compound, symmetry, experiment, theory, remark, result
Rb2AgFeF6, Fm-3m, -, r2SCAN, -, site magnetic moment (max.) 3.99 μB; μ_0M_s 0.00 T; ferromagnetic stabilization energy relative to the lowest competing magnetic order -9.1 meV per magnetic atom
KCoMn2S4, No. 13, -, r2SCAN, the magnetic order is undecided, site magnetic moment (max.) 3.90 μB; μ_0M_s 0.34 T; magnitude of the spin polarisation of the Fermi-level density of states 100 %
Fe6Ni2N, No. 139, -, PBE, -, site magnetic moment (max.) 2.29 μB; μ_0M_s 1.81 T; magnitude of the spin polarisation of the Fermi-level density of states 52 %; ferromagnetic stabilization energy relative to the lowest competing magnetic order 51 meV per magnetic atom
Mn2Cu4GaAl, No. 123, -, r2SCAN, -, site magnetic moment (max.) 3.78 μB; μ_0M_s 0.87 T; magnitude of the spin polarisation of the Fermi-level density of states 6 %; ferromagnetic stabilization energy relative to the lowest competing magnetic order 47 meV per magnetic atom
Gd2CF2, P-3m1, -, HSE06, -, site magnetic moment (max.) 6.93 μB; μ_0M_s 0.00 T; ferromagnetic stabilization energy relative to the lowest competing magnetic order -3 meV per magnetic atom
La2NiO3F2, No. 66, -, PBE, -, site magnetic moment (max.) 1.42 μB; μ_0M_s 0.00 T; ferromagnetic stabilization energy relative to the lowest competing magnetic order -154 meV per magnetic atom
Mn6Pd3Pt7, No. 221, -, r2SCAN, -, site magnetic moment (max.) 4.05 μB; μ_0M_s 0.00 T; magnitude of the spin polarisation of the Fermi-level density of states 0.0 %; ferromagnetic stabilization energy relative to the lowest competing magnetic order -139 meV per magnetic atom
Li2CuO2(O2), No. 12, -, PBE, -, site magnetic moment (max.) 0.35 μB; μ_0M_s 0.17 T; magnitude of the spin polarisation of the Fermi-level density of states 94 %; ferromagnetic stabilization energy relative to the lowest competing magnetic order 1 meV per magnetic atom
VMnH4, No. 123, -, r2SCAN, -, site magnetic moment (max.) 3.23 μB; μ_0M_s 0.00 T; magnitude of the spin polarisation of the Fermi-level density of states 0.0 %; ferromagnetic stabilization energy relative to the lowest competing magnetic order -70 meV per magnetic atom
monoclinic sodium manganese dioxide, -, ordered moment = 2.92 μB (for Mn), r²SCANh, -, site magnetic moment (max.) 3.28 μB; μ_0M_s 0.00 T; ferromagnetic stabilization energy relative to the lowest competing magnetic order -56 meV per magnetic atom
Eu3NbO6, No. 14, -, r2SCAN, -, site magnetic moment (max.) 6.49 μB; μ_0M_s 1.63 T; ferromagnetic stabilization energy relative to the lowest competing magnetic order 5 meV per magnetic atom
Li4MnCr3O8, C2/m, -, r²SCAN+U, -, site magnetic moment (max.) 3.34 μB; μ_0M_s 0.00 T; ferromagnetic stabilization energy relative to the lowest competing magnetic order -39 meV per magnetic atom
EuNi2Sb2, I4/mmm, -, r2SCAN, -, site magnetic moment (max.) 6.84 μB; μ_0M_s 0.00 T; magnitude of the spin polarisation of the Fermi-level density of states 0.0 %; ferromagnetic stabilization energy relative to the lowest competing magnetic order -7 meV per magnetic atom
dicobalt nitride (Co2N), No. 58, -, r2SCAN, -, site magnetic moment (max.) 1.10 μB; μ_0M_s 0.00 T; magnitude of the spin polarisation of the Fermi-level density of states 0.0 %; ferromagnetic stabilization energy relative to the lowest competing magnetic order -28 meV per magnetic atom
Ni(NH3)2Br2, No. 44, -, r²SCAN+rVV10, -, site magnetic moment (max.) 1.44 μB; μ_0M_s 0.00 T
Sr2MnMoO6, No. 225, "Sr2MnMoO6 (P21/c): ordered moment = 4.17 μB (for Mn, 1.8 K, neutron powder diffraction)", PBEsol, -, site magnetic moment (max.) 1.70 μB; μ_0M_s 0.12 T; magnitude of the spin polarisation of the Fermi-level density of states 56 %; ferromagnetic stabilization energy relative to the lowest competing magnetic order 90 meV per magnetic atom
CoFeO2(OH)2, No. 14, -, r²SCAN+U, -, site magnetic moment (max.) 3.95 μB; μ_0M_s 0.00 T; ferromagnetic stabilization energy relative to the lowest competing magnetic order -105 meV per magnetic atom
YCo4Ni, No. 194, -, r2SCAN, -, site magnetic moment (max.) 1.87 μB; μ_0M_s 0.95 T; magnitude of the spin polarisation of the Fermi-level density of states 64 %; ferromagnetic stabilization energy relative to the lowest competing magnetic order 77 meV per magnetic atom
Cs3SnCl, P63/mmc, -, PBE, -, site magnetic moment (max.) 1.26 μB; μ_0M_s 0.09 T; magnitude of the spin polarisation of the Fermi-level density of states 100 %; ferromagnetic stabilization energy relative to the lowest competing magnetic order 20 meV per magnetic atom
LiNbVF6, No. 102, -, r²SCAN+U, -, site magnetic moment (max.) 2.24 μB; μ_0M_s 0.00 T; ferromagnetic stabilization energy relative to the lowest competing magnetic order -14 meV per magnetic atom
CaEu4N3, No. 160, -, r2SCAN, the magnetic order is undecided, site magnetic moment (max.) 6.60 μB; μ_0M_s 0.00 T; magnitude of the spin polarisation of the Fermi-level density of states 0.0 %; ferromagnetic stabilization energy relative to the lowest competing magnetic order -1 meV per magnetic atom
MnCoB, No. 38, -, r2SCAN, -, site magnetic moment (max.) 3.37 μB; μ_0M_s 1.83 T; magnitude of the spin polarisation of the Fermi-level density of states 0.0 %; ferromagnetic stabilization energy relative to the lowest competing magnetic order 21.4 meV per magnetic atom
Cs2CoGaO4, No. 5, -, r²SCAN+U, -, site magnetic moment (max.) 2.74 μB; μ_0M_s 0.00 T; ferromagnetic stabilization energy relative to the lowest competing magnetic order -208 meV per magnetic atom
Fe4GaN5, I-4, -, r2SCAN, -, site magnetic moment (max.) 3.23 μB; μ_0M_s 0.00 T; ferromagnetic stabilization energy relative to the lowest competing magnetic order -532.8 meV per magnetic atom